Compound	Symmetry	System	Method	Remark	Result	experiment
Hf4ZrC2N3	I4mm	neutral Zr vacancy, 50-atom cell, from the pure elements	r2SCAN	-	defect formation enthalpy ΔH_f 6.24 eV	-
Cs4KH5	R-3m	(11-20) surface, 4.3 Å film	r2SCAN	-	E_surf 0.19 J/m2	-
Y3Sc7	C2/m	-	BEEF-vdW	-	calculated band gap 0.00 eV	-
K2ZnTe2	C2/c, No. 15	neutral potassium self-interstitial (K_i), 30-atom host supercell	r2SCAN+D3(BJ)	-	calculated largest gap near E_F 2.235 eV; calculated energy of the lowest unoccupied state relative to the highest occupied state 0.000 eV	undoped K2ZnTe2 (Ibam): band gap = 3.0 eV (powder, optical)
Sb2SeTe2	C2/m	-	rev-vdW-DF2	-	formation enthalpy -0.16 eV per atom	-
Ca3Pd2Au7	C2/m	Sr substituting for Ca (20-fold site), 1 in 9	BEEF-vdW	doubtful: it includes the strain energy of another functional's geometry	ΔE_sub -0.29 eV	-
MgCd3Zn2O6	R3	neutral O vacancy (site 4 of 4), 24-atom cell, from the pure elements	r2SCAN	-	defect formation enthalpy ΔH_f 2.83 eV	-
TiPt2Se3Te3	P3m1	Sb substituting for Te (site 1 of 3), 1 in 12	rVV10	-	average DOS within approximately ±0.4 eV of the Fermi level 0.517 states/eV per atom; spin polarisation of the electronic states near the Fermi level 25.22 %; net spin magnetisation per cell 1.432 μB; max. atomic spin moment m_s 0.380 μB	-
Hf2ZrCo3	P4/mmm, No. 123	(110) facet, 8.8-Å-thick slab	HSE12s	doubtful: it includes the strain energy of another functional's geometry	E_surf 2.35 J/m2	-
Hf2GeSb	P6_3/mmc, No. 194	-	HISS	-	average DOS within approximately ±0.4 eV of the Fermi level 0.359 states/eV per atom	-
In3GaSe4	Cm, No. 8	isolated sheet, N = 2 layers	LDA	doubtful	conduction band minimum below the vacuum level 4.79 eV	-
barium zincate (BaZnO2)	Cmcm, No. 63	-	SevenNet-0 (machine-learned potential)	-	cell volume per atom 16.2 Å^3/atom	BaZnO2 (P3121): volume = 17.00 Å³/atom (diffraction)
FrCuAs	C2/m, No. 12	(010) facet, 6.2-Å-thick slab	PBEsol	-	calculated band gap 0.00 eV	-
CaGa4O7	C2/c, No. 15	phosphorus-for-oxygen substitution (PO) (site 1 of 4), 1/14 substitution	PBEsol	-	ΔE_sub 5.33 eV	-
MnCo5Ga2	I4/mmm	(100) surface, 4.0 Å film	PBEsol	-	average DOS within approximately ±0.2 eV of the Fermi level 1.111 states/eV per atom; spin polarisation of the electronic states near the Fermi level -56.03 %; max. atomic spin moment m_s 3.411 μB	-
Mg4NiO5	C2/m, No. 12	(100) facet, 17.1-Å-thick slab	PBEsol	-	vacuum work function 4.16 eV	-
LaYP2	R-3m, No. 166	-	rSCAN	-	average DOS within approximately ±0.4 eV of the Fermi level 0.092 states/eV per atom	-
Sr3La3Si4	C2, No. 5	neutral strontium-on-lanthanum antisite (SrLa) (site 1 of 2), 30-atom host supercell	r2SCAN	-	average displacement of first-nearest-neighbor atoms away from the defect site 0.061 Å; displacement d_max of the most displaced host atom 0.078 Å	-
La5Ni2Al	Fmmm, No. 69	copper-for-nickel substitution (CuNi), 1/8 substitution	PBEsol	-	ΔE_sub 0.36 eV	-
Co2Pt4CuAl	Cm, No. 8	-	r2SCAN	-	smallest interatomic separation 2.573 Å	-
GaAlSe3	-	neutral aluminum-on-gallium antisite (AlGa) in a sheet, 60-atom host supercell	LDA	-	conduction band minimum below the vacuum level 4.35 eV	-
NbPd12Sn3	P4/mmm	neutral Pd vacancy (site 4 of 5), 32-atom cell	OFR2	-	average DOS within approximately ±0.4 eV of the Fermi level 0.408 states/eV per atom	-
RhAg3Zn4	P4/mmm, No. 123	(110) facet, 8.6-Å-thick slab	HISS	doubtful: it includes the strain energy of another functional's geometry	E_surf 1.23 J/m2	-
Mo2SeS3	Pm, No. 6	isolated sheet, N = 3 layers	mTASK	-	calculated band gap 0.96 eV	Mo2SeS3 (alloy, P63/mmc): optical gap = 1.79 eV (1 layer, photoluminescence)